Calculated properties

| crystal | space group | functional | density [g cm⁻³] | avg. NN distance r_NN [Å] | lattice parameter a [Å] | c [Å] | average Cu-site bond length (7 nearest neighbors) [Å] | experiment |
|---|---|---|---|---|---|---|---|---|
| CeCuSn | P63mc, no. 186 | GGA-PBEsol | 8.122 | 2.785 | 4.566 | 7.302 | 2.874 | a = 4.583, c = 7.865 Å (polycrystal, powder X-ray diffraction) |